- Ba1 Cu2 Ge2 Y1 (P-3m1, no. 164): revTPSS energy of formation -0.58 eV/atom
- Li3 O4 U1 (I4/mmm, no. 139): TM (remark: doubtful) mean electron mass 1.65 m_e
- Cs2 I6 Rb1 Tl3 (C2/m, no. 12), -1.2% biaxial strain parallel to (001): HSE06 longest distance from Cs to its first shell of neighbours 3.832 Å, strain normal to the (001) plane 1.480 %
- Co3 Si1 (P63/mmc, no. 194), +2% strain applied along the [0001] axis: HSE06 theoretical band gap 0.00 eV; vs lab value: unstrained Co3 Si1 (phase not stated): band gap = 0 eV (metallic, no gap)
- La3 O3 Te1 (R-3, no. 148): PBEsol volume 22.9 Å³/atom
- C2 Lu2 N4 O1 (C2/c, no. 15): r2SCAN0 theoretical smallest direct gap 6.136 eV
- AuAg (P21/m): HSE06 density of states within about 0.2 eV of the Fermi level 0.240 states/eV per atom, mean Fermi velocity 12.79 10⁵ m/s
- silica (P6322, no. 182), -0.8% strain applied along the [0001] axis: non-SCC DFTB (tight binding) volume 14.7 Å³/atom; vs lab value: unstrained SiO2 (P3221): volume = 12.58 Å³/atom (298 K, diffraction)